Simulation summary

formula, space group, system, method, remark, result, expt.
InGa2P2Sb, Cm, -, r2SCAN+rVV10+SOC, -, enthalpy of formation -0.25 eV atom⁻¹, -
AlSiTe3, "C2/m, no. 12", -, LDA, -, volume 28.1 Å3/atom, -
In8PAs6Sb, R3m, -, PET-OMat-S (machine-learned potential), without LO-TO splitting, highest phonon wavenumber at q = 0 (without LO–TO splitting) 290 cm⁻¹, -
ReTiMo2Te8, "Pmm2, no. 25", -, M06-SX, -, net spin moment 0.05 μ_B/atom, -
Al5N2P3, "R3m, no. 160", -2.4% uniaxial deformation along [11-20], BEEF-vdW, without LO-TO splitting, highest phonon wavenumber at q = 0 (without LO–TO splitting) 702 cm⁻¹, -
Rb2Ag2ThO4, "C2/m, no. 12", -, LDA, -, volume 18.4 Å3/atom, -
Ba2IrZnN, "P4/mmm, no. 123", +1% uniaxial deformation along [110], HSE06, -, calculated energy band gap 0.00 eV, -
GaAl4N5, I-4, -, PBEsol, -, isotropically averaged refractive index n(λ → ∞) 2.200; optical birefringence (extraordinary minus ordinary) -0.001, -
ScAl2GaN4, Pmm2, -, PET-MAD-S 1.6 (machine-learned potential), -, bulk modulus B 183 GPa, -
Ga6AlSb7, "R3m, no. 160", -, r2SCAN+D4, doubtful: it includes the strain energy of another functional's geometry, enthalpy of formation -0.22 eV atom⁻¹, -
InAl3P3Sb, "Pmm2, no. 25", biaxially strained by +1.5% in the (001) plane, HSE06, -, volume 24.1 Å3/atom, -
HfTaGaC, "P-3m1, no. 164", biaxially strained by -0.5% in the (11-20) plane, PBEsol, -, volume 14.8 Å3/atom, -
RbK2P, "Fm-3m, no. 225", -, BEEF-vdW, -, enthalpy of formation -0.17 eV atom⁻¹, -
InAlPb2, "P4/mmm, no. 123", -, r²SCAN, -, mass per unit volume 8.523 g/cm3; average nearest-neighbour interatomic distance 3.227 angstrom; length of lattice vector a 3.536 angstrom; cell length c 8.667 angstrom; average Pb-site bond length (13 nearest neighbors) 3.420 angstrom, -
MgYGaO4, Imma, -, evGW0@r2SCAN, -, calculated energy band gap 5.00 eV, -
Ir2TiGa, Fm-3m, -, MS0, -, density of electronic states g(E) within roughly 0.2 eV on either side of the Fermi level 1.197 states/eV per atom; mean carrier speed at the Fermi energy 1.924 10⁵ m/s, -
ZrS3, "P2_1/m, no. 11", -1.5% uniaxial deformation along [010], HSE06+D3(BJ), -, calculated energy band gap 1.69 eV, "unstrained ZrS3 (P21/m): band gap 2.0 eV (roughly, at an unstated temperature)"
Mg2HfO4, "C2/m, no. 12", -, SevenNet-l3i5+D3(BJ) (machine-learned potential), -, volume 12.8 Å3/atom, -
BeSnPAs, "I2_12_12_1, no. 24", -, TPSS, -, mh* (harmonic average over directions) 0.197 m0, -
Ba2HFCl2, "P-4m2, no. 115", cell parameters taken from Sr2HFCl2, optPBE-vdW, without LO-TO splitting, highest phonon wavenumber at q = 0 (without LO–TO splitting) 945 cm⁻¹, -
BeCu2Br4, I-42m, -, TM, -, volume 22.8 Å3/atom, -
AuCu5, "P4/mmm, no. 123", -, HSE06, -, density of electronic states g(E) within roughly 0.2 eV on either side of the Fermi level 0.224 states/eV per atom, -
In2Te5, C2/m, -, LDA, without LO-TO splitting, highest phonon wavenumber at q = 0 (without LO–TO splitting) 200 cm⁻¹, -
TiZrSnS6, "Cm, no. 8", biaxially strained by +1.6% in the (001) plane, optB88-vdW, -, calculated energy band gap 0.55 eV, -